K2Mg(CO3)2 (R-3m)
functional: HSE06+D3
isotropic shear modulus: 29.2 GPa
isotropic Young's modulus: 76.4 GPa
isotropic Poisson's ratio: 0.310
elastic constant C11: 187 GPa
elastic constant C12: 58.2 GPa
elastic constant C13: 32.5 GPa

alpha-cobalt metal (#194)
functional: rVV10
isotropic shear modulus: 104 GPa
isotropic Young's modulus: 269 GPa
isotropic Poisson's ratio: 0.293
elastic constant C11: 364 GPa
elastic constant C12: 174 GPa
elastic constant C13: 116 GPa
observed: shear modulus = 76.5 GPa, Young's modulus = 207 GPa (298 K), Poisson's ratio = 0.32 (single crystal, Voigt-Reuss average of measured single-crystal constants), C11 = 307.1 GPa (hexagonal, single crystal, adiabatic), C12 = 165 GPa (single crystal, 300 K), C13 = 103 GPa (hexagonal, single crystal, 298 K, adiabatic)

ThO2 (Fm-3m)
functional: vdW-DF-cx
isotropic shear modulus: 93.7 GPa
isotropic Young's modulus: 243 GPa
isotropic Poisson's ratio: 0.298
elastic constant C11: 365 GPa
elastic constant C12: 119 GPa
elastic constant C13: 119 GPa
observed: shear modulus = 98.07 GPa (ceramic, 303 K, porosity 1.7%, density 9530 kg/m3), Young's modulus = 238 GPa (298 K), Poisson's ratio = 0.297 (polycrystal, 298 K, resonance), C11 = 367 GPa (fluorite, single crystal), C12 = 111.6 GPa (fluorite, single crystal, 300 K, time-domain Brillouin scattering)

monoclinic gallia
functional: vdW-DF2
isotropic shear modulus: 63.5 GPa
isotropic Young's modulus: 165 GPa
isotropic Poisson's ratio: 0.303
elastic constant C11: 197 GPa
elastic constant C12: 101 GPa
elastic constant C13: 96.7 GPa
observed: shear modulus = 88 GPa (β, single crystal), Young's modulus = 209.3 GPa (single crystal, resonant ultrasound spectroscopy), Poisson's ratio = 0.295 (β, single crystal)

CsCl-type CsBr (Pm-3m)
functional: r²SCANh
isotropic shear modulus: 9.34 GPa
isotropic Young's modulus: 23.3 GPa
isotropic Poisson's ratio: 0.250
elastic constant C11: 30.8 GPa
elastic constant C12: 7.9 GPa
elastic constant C13: 7.9 GPa
observed: shear modulus = 8.6 GPa, Young's modulus = 22 GPa, Poisson's ratio = 0.262 (polycrystal, 260 K, Hill average computed from single-crystal elastic constants), C11 = 30.63 GPa (CsCl type, single crystal, 298 K), C12 = 7.8 GPa (300 K)

Ca(OH)2 (P-3m1)
functional: r²SCAN+rVV10
isotropic shear modulus: 25.2 GPa
isotropic Young's modulus: 63.4 GPa
isotropic Poisson's ratio: 0.256
elastic constant C11: 113 GPa
elastic constant C12: 37.1 GPa
elastic constant C13: 16.4 GPa
observed: shear modulus = 21.2 GPa (single crystal, Brillouin scattering), Young's modulus = 38 GPa, Poisson's ratio = 0.305, C11 = 102 GPa (single crystal, Brillouin scattering), C12 = 32.1 GPa (single crystal, Brillouin scattering), C13 = 8.9 GPa (single crystal, Brillouin scattering)

zircon-type LuPO4 (I41/amd)
functional: revPBE+D3
isotropic shear modulus: 69.2 GPa
isotropic Young's modulus: 180 GPa
isotropic Poisson's ratio: 0.301
elastic constant C11: 287 GPa
elastic constant C12: 28.3 GPa
elastic constant C13: 99.5 GPa
observed: shear modulus = 73.3 GPa (Hill average of elastic constants measured by Brillouin scattering), Young's modulus = 192.1 GPa (Hill average of elastic constants measured by Brillouin scattering), Poisson's ratio = 0.31 (Hill average of elastic constants measured by Brillouin scattering), C11 = 320 GPa (Brillouin scattering), C12 = 36 GPa (Brillouin scattering), C13 = 115 GPa (Brillouin scattering)

eta′-Cu6Sn5
functional: optB88-vdW
isotropic shear modulus: 32.5 GPa
isotropic Young's modulus: 85.6 GPa
isotropic Poisson's ratio: 0.319
elastic constant C11: 130 GPa
elastic constant C12: 56.6 GPa
elastic constant C13: 53.6 GPa
observed: shear modulus = 35.9 GPa (ultrasonic pulse-echo), Young's modulus = 85.56 GPa (293 K, static compression test), Poisson's ratio = 0.31 (ultrasonic pulse-echo)

LaPO4 (P21/c)
functional: optB88-vdW
isotropic shear modulus: 52.4 GPa
isotropic Young's modulus: 136 GPa
isotropic Poisson's ratio: 0.301
elastic constant C11: 243 GPa
elastic constant C12: 71.0 GPa
elastic constant C13: 67.8 GPa
observed: shear modulus = 53 GPa (monazite), Young's modulus = 140 GPa (monazite), Poisson's ratio = 0.28 (monazite)

alpha-quartz-type GaAsO4 (P3121)
functional: DFT-r2SCAN
isotropic shear modulus: 22.9 GPa
isotropic Young's modulus: 57.2 GPa
isotropic Poisson's ratio: 0.247
elastic constant C11: 55.2 GPa
elastic constant C12: 22.4 GPa
elastic constant C13: 24.2 GPa
observed: C11 = 59.3 GPa (by Brillouin spectroscopy, on a single crystal), C12 = 21.1 GPa (single crystal, Brillouin spectroscopy)

gadolinium hexaboride (#221)
functional: r²SCANh
isotropic shear modulus: 106 GPa
isotropic Young's modulus: 266 GPa
isotropic Poisson's ratio: 0.258
elastic constant C11: 495 GPa
elastic constant C12: 26.6 GPa
elastic constant C13: 26.6 GPa
observed: Young's modulus = 209 GPa (polycrystal, 96.7% dense), C11 = 467 GPa (single crystal, 200 K, ultrasonic), C12 = 51 GPa (single crystal, 200 K, ultrasonic)

ZrSiO4 (I41/amd)
functional: rev-vdW-DF2
isotropic shear modulus: 101 GPa
isotropic Young's modulus: 262 GPa
isotropic Poisson's ratio: 0.297
elastic constant C11: 400 GPa
elastic constant C12: 64.1 GPa
elastic constant C13: 145 GPa
observed: shear modulus = 98.5 GPa (zircon, 293 K, resonant ultrasound spectroscopy), Young's modulus = 165 GPa (zircon, ceramic, 298 K), Poisson's ratio = 0.25 (zircon, 298 K), C11 = 424.4 GPa (zircon), C12 = 69.7 GPa (zircon, single crystal, 298 K, nonmetamict), C13 = 154.2 GPa (zircon, single crystal, set ii of three)